Calculated properties

r²SCAN+rVV10 predicts that Al2O2Se (I4/mmm) has a volume of 12.2 Å³/atom.
PBEsol gives Mg3ZnS4 (R-3m) a volume of 17.0 Å³/atom.
SCAN predicts that Ba2HfO4 (I4/mmm) has a volume of 16.6 Å³/atom.
PET-MAD-S 1.6 (machine-learned potential) gives Ga3AlN4 (Pm) a volume of 11.1 Å³/atom.
PBEsol predicts that NaCuSe (P4/nmm) has a volume of 18.4 Å³/atom. When NaCuSe (P4/nmm) is measured, the volume is 19.11 Å³/atom (diffraction).
LDA gives hcp cobalt (P63/mmc) a volume of 10.1 Å³/atom. When it is measured, the volume is 11.08 Å³/atom (diffraction).
PBE gives MoCoSi (F-43m) a volume of 14.2 Å³/atom.
PBE gives Sr2ZnSn3O9 (P4/mmm) (pressurized to 4.5 GPa) a volume of 13.4 Å³/atom.